Calculated properties

| Crystal | Space group | Case | Theory | Remark | Result | experiment |
|---|---|---|---|---|---|---|
| MgCo6Ge6 | P6/mmm | +3% biaxial strain in the (0001) plane | PET-OMAD-S (machine-learned potential) | - | energy relative to the unstrained structure 22.27 meV atom⁻¹; average in-plane normal stress (+ tensile, − compressive) 8.867 GPa | - |
| monoclinic GaB2N2P | No. 8 | at 10 GPa | rev-vdW-DF2 | - | effective mass of electrons 0.82 m_0 | - |
| rock-salt HfC | - | -1% biaxial strain in the (001) plane | PBEsol | - | atomic volume 12.0 A^3/atom | - |
| 2H-LiNbS2 | P63/mmc | at 8 GPa | PBE | - | atomic volume 14.6 A^3/atom | LiNbS2 (P63/mmc) at ambient pressure: volume = 15.49 Å³/atom (diffraction) |
| orthorhombic VWSi4 | No. 65 | - | PET-OMAD-S (machine-learned potential) | - | atomic volume 13.0 A^3/atom | - |
| orthorhombic In5Ga3 | No. 47 | - | LDA (VWN) | - | average DOS within approximately ±0.2 eV of the Fermi level 0.427 states/eV per atom | - |
| Ho2Co3Ga9 | Cmcm | - | PBE | - | ΔHf -0.48 eV atom⁻¹ | - |
| zinc-blende GaAs | No. 216 | - | HSE06@PBE | - | calculated band gap Eg 0.77 eV | band gap = 1.43 eV (zincblende) |
| CuZn3O4 | C2/m | -1.5% biaxial strain in the (001) plane, other dimensions held | HSE06 | - | magnetic moment 0.12 Bohr magnetons per atom | - |
| trigonal Ga2AlPSb2 | No. 156 | - | PBE | - | average DOS within approximately ±0.2 eV of the Fermi level 0.051 states/eV per atom | - |
| TaNbCN | P3m1 | - | PW91 | - | average DOS within approximately ±0.2 eV of the Fermi level 0.623 states/eV per atom | - |
| MgSiS3 | - | sheet | PBEsol+SOC | - | average DOS within approximately ±0.2 eV of the Fermi level 0.326 states/eV per atom | - |
| rhombohedral PbFe2HfO6 | No. 146 | - | SevenNet-l3i5 (machine-learned potential) | without LO-TO splitting | highest-frequency Γ mode without LO–TO splitting 626 cm^-1 | - |
| trigonal BeZnSeTe | No. 156 | - | HSE06@PBE | - | calculated minimum direct energy gap 2.091 eV | - |
| WPtTe4 | - | sheet | revPBE | - | workfunction 4.09 eV | - |
| trigonal PtCuAl3 | No. 156 | - | PBE | - | lowest zone-centre optic mode frequency (negative when imaginary) 107.2 cm^-1 | - |
| Al2PAs | P3m1 | on the lattice of Ga2PAs | PBE | - | static dielectric constant κ 11.1 | - |
| monoclinic RuPdNi2Ge4 | No. 6 | - | PBEsol | - | atomic volume 14.2 A^3/atom | - |
| sphalerite ZnSe | - | - | GLLB-SC | - | effective mass of electrons 0.12 m_0 | electron mass = 0.141 m_e (cyclotron mass at 117 meV photon energy, cyclotron resonance) |
| orthorhombic FeB2 | No. 62 | +2% biaxial strain in the (010) plane | r²SCAN | - | lowest zone-centre optic mode frequency (negative when imaginary) 240.1 cm^-1 | - |
| CaPbPBr | Pmm2 | - | HSE06 | - | calculated band gap Eg 0.55 eV | - |
| Sr3Hf3In2C2 | P-4m2 | - | r²SCAN | - | average DOS within approximately ±0.2 eV of the Fermi level 0.249 states/eV per atom | - |
| orthorhombic SnPb2SiGe4 | No. 38 | +0.75% biaxial strain in the (010) plane | LDA | doubtful: the average over energy may be far from the value at the Fermi level itself, and can even change the other way | average DOS within approximately ±0.2 eV of the Fermi level 0.065 states/eV per atom | - |
| LaTiNO2 | Pmma | at 5 GPa | PBE | - | calculated band gap Eg 0.80 eV | - |
| hexagonal WO3 | P6/mmm | +2% uniaxial strain along [1-100] | PBEsol | doubtful | orientationally averaged effective hole mass (harmonic average) 1.865 m_0 | - |
| CoFe | Fd-3m | - | WC | doubtful: it includes the strain energy of another functional's geometry | ΔHf 0.08 eV atom⁻¹ | - |
| BaCaYNbO6 | F-43m | - | PBE | - | atomic volume 14.9 A^3/atom | - |
| rhombohedral MgZnO2 | No. 166 | +2% uniaxial strain along [0001] | PBEsol | - | mean strain normal to the load axis -0.458 % | - |
| Pb2TiSnO6 | Amm2 | +2.25% shear strain between [001] and [010] | PBE0 | - | calculated minimum direct energy gap 3.945 eV | - |
| rhombohedral BiAlS3 | No. 161 | at 0.5 GPa | PBEsol | - | unit-cell parameter a 6.608 Å; lattice parameter c 16.48 Å; D_calc 5.310 g cm⁻³; mean nearest-neighbor separation 2.457 Å | - |
| rhombohedral LiNbCl6 | No. 148 | - | GW (G₀W₀@PBE) | - | calculated band gap Eg 3.89 eV | - |
| trigonal In3Ga3Al2As8 | No. 156 | -2.4% biaxial strain in the (0001) plane | GFN1-xTB (tight binding) | - | atomic volume 23.4 A^3/atom | - |